Computed values

At the DFT-PBE level, a sheet of Bi2S3 shows a ΔHf of -0.3 eV/atom.

According to DFT-PBEsol, Nb3Ir (space group Pm-3n) (-2.4% biaxial strain in the (001) plane) has a V/N of 16 Å^3/atom. When unstrained Nb3Ir (Pm-3n) is measured, the volume is 16.92 Å³/atom (diffraction).

According to HSE06@PBE, B1 AlN has a calculated band-gap energy of 6.0 eV. In the lab, AlN (phase not stated) shows a band gap of 6.28 eV (5 K, direct, optical absorption).

According to PET-OMat-S (machine-learned potential), Mn₃Fe₁₃ (space group #123) has a V/N of 11 Å^3/atom.

According to rSCAN, SnC (space group #156) (remark: doubtful: it includes the strain energy of another functional's geometry) has a ΔHf of 0.8 eV/atom.

According to DFT-PBEsol, β-FeB has a mean density of states in a window of roughly ±0.2 eV centred on EF of 0.800 states/eV per atom, a spin polarisation near the Fermi level of -72.15 % and a largest atomic spin magnetic moment of 1.246 μB. As measured, it has an ordered moment of 1.1 μB (for Fe, 4 K, magnetisation).

According to PBE+D3(BJ), WTiS₃Se (space group #156) (-0.75% biaxial strain in the (0001) plane) has a mean density of states in a window of roughly ±0.2 eV centred on EF of 0.274 states/eV per atom, a strain energy Es of 1.670 meV per atom and an average in-plane stress (tensile positive) of -1.814 GPa.

According to DFT-PBE, O3-type CrNaS₂ has a largest atomic spin magnetic moment of 2.725 μB. Experiment gives CrNaS2 (R-3m) an ordered moment of 2.48 μB (for Cr, powder neutron diffraction).

According to DFT-PBE, Nb₅TaN₆ (space group #155) (at 6 GPa) has a volumetric strain of -1.808 %.

At the DFT-PBE level, Sn₂Pb₂Se₃S (space group #139) (at 1.5 GPa) shows a V/N of 27 Å^3/atom.

At the DFT-PBE level, BaSb₂O₆ (space group #162) (-1.2% biaxial strain in the (0001) plane) shows a strain energy Es of 3.534 meV per atom and an average in-plane stress (tensile positive) of -2.950 GPa.

At the DFT-PBEsol level, LaLuAl2O6 (space group P4/mmm) shows an average electron effective mass of 0.49 m_e.

According to r2SCAN+rVV10, ZnPbS2 (space group P4/nmm) (at 2 GPa) has a V/N of 23 Å^3/atom.

According to LAK, NbMoNi4Al2 (space group P4/mmm) (+4.5% shear strain between [001] and [100]) has a mean density of states in a window of roughly ±0.2 eV centred on EF of 0.520 states/eV per atom, a strain energy Es of 8.222 meV per atom and a shear stress component of 4.383 GPa.

According to DFT-PBE, FePtNi (space group P3m1) has a unit-cell parameter a of 2.678 Å, a unit cell dimension c of 6.347 Å, a calculated density of 13.04 g/cm³ and an average distance from each atom to its closest neighbor of 2.548 Å.

At the PW91 level, L12 Pt3Fe (space group Pm-3m) (remark: not the ground state) shows a net spin moment of 1.0 Bohr magnetons per atom. Experimentally, Pt3Fe (disordered fcc, Fm-3m) has a saturation moment per atom of 1 μB (disordered by cold working, low temperature).